Computed values

formula & space group & experimental value & functional & volume [Å³ per atom] \\
\hline
Ru2CoNiAl2 & P2/m & - & SevenNet-l3i5 (machine-learned potential) & 12.6 \\
ordered YSc$_{2}$Al$_{0.5}$Ga$_{0.5}$N$_{4}$ & P1 & - & DFT-r2SCAN & 11.8 \\
Na2Au & I4/mcm & volume 25.31 Å³/atom (diffraction) & PET-MAD-S 1.6 (machine-learned potential) & 24.8 \\
ordered Zn$_{0.75}$Cd$_{0.25}$SeO$_{3}$ & P$\bar{1}$ & - & DFT (LDA) & 11.2 \\
ordered AgAsS$_{1.5}$Te$_{0.5}$Se & Cm & - & DFT-PBEsol & 22.9 \\
PbSnSSe & R3m & - & DFT-PBEsol & 25.9 \\
ordered Mg$_{0.375}$Zn$_{0.625}$Se$_{0.75}$Te$_{0.25}$ & P1 & - & PET-OMat-S+D3(BJ) (machine-learned potential) & 25.3 \\
double perovskite Cs$_{2}$AgSbCl$_{6}$ & Fm$\bar{3}$m & volume 30.32 Å³/atom (213 K, diffraction) & revPBE+D3(BJ) & 31.4 \\
fcc Ca & Fm$\bar{3}$m & volume 43.34 Å³/atom (diffraction) & DFT-PBE & 42.3 \\
Heusler NbRu$_{2}$Al & - & volume 14.43 Å³/atom (diffraction) & DFT-PBEsol & 14.4 \\
SnSiGeC$_{3}$ & Cm & - & DFT (LDA) & 12.2 \\
Ge4STeSe2 & Pm & - & rev-vdW-DF2 & 25.1 \\
RbH$_{2}$PO$_{4}$ & P2$_{1}$/m & volume 13.58 Å³/atom (diffraction) & DFT-PBE & 14.1 \\
ordered Si$_{0.375}$Ge$_{0.625}$ & P$\bar{4}$3m & - & DFT (LDA) & 20.9 \\
TiPdSi2 & Pmc21 & - & DFT-PBEsol & 14.5 \\
wurtzite CdTe & - & CdTe (F-43m): volume 34.01 Å³/atom (diffraction) & DFT-r2SCAN & 35.3 \\